| Crystal | Space group | System | lab value | Method | Remark | Volume [Å³/atom] |
|---|---|---|---|---|---|---|
| Te2PtS6 | C2/m | +0.75% [010] uniaxial strain | - | rev-vdW-DF2 | - | 23.4 |
| NbVF6 | Fm-3m | - | - | LDA+U | not the ground state | 15.7 |
| URh2Si2 | Fmmm | +0.75% biaxial strain in the (110) plane | unstrained URh2Si2 (I4/mmm): volume 16.10 Å³/atom (diffraction) | SevenNet-l3i5 (machine-learned potential) | - | 16.5 |
| C14H4S12 | P-1 | 4 GPa | C14H4S12 (P-1) at ambient pressure: volume 15.67 Å³/atom (292 K, diffraction) | r2SCAN+D3(BJ) | - | 12.8 |